First-principles data

We ran DFT-PBEsol on v_Bi⁰ in Li₂NbBiO₆ [R3] (40-atom cell, μi = μi(pure element)) and found that its energy of formation is 8.60 eV.
When rock-salt ScN [Fm-3m] is calculated with DFT-PBEsol, the volume is 11.2 Å^3/atom. Experiment gives it a volume of 10.94 Å³/atom (diffraction).
When NbMoSe₄ [Pmma] is calculated with PBE+rVV10L (remark: doubtful), the DOS within ~0.4 eV of EF is 0.492 states/eV per atom.
We ran DFT-PBE on Li₂PdGa(110) [F-43m] (slab thickness = 10.6 Å) and found that its work function Φ is 3.48 eV.
When spinel Fe₂MnO₄ [Fd-3m] is calculated with DFT-PBE (remark: not the ground state; doubtful), the ΔEf is -1.16 eV/atom. Experiment gives it a formation enthalpy of -292.8 kcal/mol, or -1.814 eV/atom (spinel, 298 K, galvanic cell EMF).
When Ba₂PbAs₂ [Cmc2₁] is calculated with DFT-PBEsol, the cell length a is 4.471 Å, the b lattice parameter is 20.64 Å, the length of lattice vector c is 7.213 Å, the volumetric mass density is 6.303 g/cm³, the average nearest-neighbor distance is 2.991 Å and the separation of the closest pair of atoms is 2.763 Å.
When a slab cut parallel to the (101) plane of Ta₂Si (~10 Å thick, outermost Si replaced by Pb) is calculated with DFT-r2SCAN, the DOS within ~0.2 eV of EF is 0.639 states/eV per atom.
We ran DFT-HSE06 on ordered PbS₀.₅Se₀.₅(11-20) [R-3m] (slab thickness = 4.2 Å) and found that its calculated energy band gap is 2.28 eV. In experiments on bulk PbS0.5Se0.5 (alloy, Fm-3m), the band gap is 0.33 eV (300 K).
We ran PBE+D3(BJ) on a sheet of CdCl2 [R-3m] (2 layers) and found that its conduction-band effective mass is 0.41 m0.
We ran rev-vdW-DF2 on a neutral Se vacancy in 2H-MoSe2 [P63/mmc] (under +3.6% of biaxial strain in the (0001) plane, 24-atom cell) and found that its average displacement of first-nearest-neighbor atoms away from the defect site is -0.029 Å and its largest displacement of a host atom is 0.039 Å.
When InGaSb2 [P3m1] is calculated with PET-OMAD-S (machine-learned potential) (remark: without LO-TO splitting), the highest phonon wavenumber at q = 0 (without LO–TO splitting) is 197 1/cm.
When a two-dimensional structure of rhombohedral Bi₂Se₃ [R-3m] (layer number N = 1) is calculated with r²SCAN+D4, the calculated Eg^dir is 1.575 eV. As measured, Bi2Se3 (tetradymite-type layered, R-3m) has an optical gap of 0.82 eV (few layers, film, 2 layers, optical absorption).
When v_Ir⁰ in K₄IrO₄ [I4/m] (cell size N_atoms = 36) is calculated with DFT-PBEsol, the average displacement of first-nearest-neighbor atoms away from the defect site is 0.722 Å and the largest displacement of a host atom is 0.723 Å.
When a slab cut parallel to the (110) plane of Nb (~12 Å thick, outermost Nb replaced by Ag) is calculated with DFT-PBEsol, the work function Φ is 4.16 eV.
When 3R-MoS₂ is calculated with vdW-DF2, the hole effective mass (harmonic mean over directions) is 0.839 m0. When MoS2 (2H, P63/mmc) is measured, the hole mass is 0.8 m_e (in the basal plane, 20 K, ARPES).
When a neutral N vacancy (next to 6 Ti) in HfTi2N3 [P-3m1] (24-atom cell) is calculated with DFT-r2SCAN, the average displacement of first-nearest-neighbor atoms away from the defect site is 0.067 Å and the largest displacement of a host atom is 0.067 Å.
We ran PBE+D3(BJ) on a two-dimensional structure of BiTaS₂Se₂ [Cm] (layer number N = 1) and found that its ΔEf is -0.42 eV/atom.
We ran DFT (LDA) on the (010) surface of W2Si3Ge [Amm2] (6.9 Å film) (remark: doubtful) and found that its DOS within ~0.2 eV of EF is 0.638 states/eV per atom.
We ran PET-OMAD-S (machine-learned potential) on P substituting for S in 2H-WS2 [P63/mmc] (1 in 16) (remark: doubtful: it includes the strain energy of another functional's geometry) and found that its substitution energy is 1.40 eV.
When BiSbSe₂I₂ [Pmc2₁] is calculated with DFT (LDA) (remark: doubtful), the hole effective mass (harmonic mean over directions) is 0.550 m0.
We ran DFT-PBEsol on AgTaO₃(11-20) [R-3c] (slab thickness = 8.2 Å) and found that its ionization potential (IP) is 5.86 eV.
When YTaS6 [Pm] is calculated with r²SCAN+D3(BJ), the ΔEf is -1.24 eV/atom.
We ran DFT-r2SCAN on ordered Ge₀.₂₅Si₀.₇₅ [R3m] and found that its calculated largest energy gap near the Fermi level is 0.729 eV and its calculated electronic gap between occupied and empty levels is 0.729 eV.
When ordered NiGe₀.₅Si₀.₅(100) [P2₁] (slab thickness = 9.2 Å) is calculated with DFT (LDA), the work function Φ is 4.86 eV.
When Heᵢ⁰ in Na₂NBr [P-6m2] (cell size N_atoms = 32) is calculated with DFT-PBEsol, the DOS within ~0.4 eV of EF is 0.310 states/eV per atom.
When Ag₃In(10-10) [P-3m1] (slab thickness = 10.4 Å) is calculated with DFT-r2SCAN, the surface energy σ is 0.51 J/m2.
When SnGe₂SeTe₂(010) [Cm] (slab thickness = 4.2 Å) is calculated with HSE06@PBE, the calculated energy band gap is 1.18 eV.
When Lu₂YN₃(010) [Immm] (slab thickness = 7.2 Å) is calculated with DFT-r2SCAN, the ionization potential (IP) is 3.22 eV.
We ran PET-OMat-S+D3(BJ) (machine-learned potential) on Cd substituting for In in InGaMgO4 [R3m] (1 in 4) and found that its substitution energy is 2.75 eV.
We ran DFT-PBEsol on MgGeO₃(100) [C2/m] (slab thickness = 18.5 Å) and found that its ionization potential (IP) is 7.93 eV.
When ordered Ga₀.₄Al₀.₆As [Cm] is calculated with DFT (LDA), the hole effective mass (harmonic mean over directions) is 0.151 m0.
When a sheet of HfSeS [P3m1] (1 layer) is calculated with LAK, the ionization potential (IP) is 6.12 eV.